DFT results

We ran HSEsol on Ti6Nb3NiPd2 [Cmmm] and found that its V/N is 16 Å³/atom.

When Lu2PtPd [Fm-3m] is calculated with PET-OMAD-S (machine-learned potential), the V/N is 19 Å³/atom.

When CuBiO2 [C2/m] is calculated with DFT-HSE06, the V/N is 18 Å³/atom.

When B2 RhY [Pm-3m] is calculated with optB88-vdW, the V/N is 20 Å³/atom. In the lab, it shows a volume of 19.77 Å³/atom (diffraction).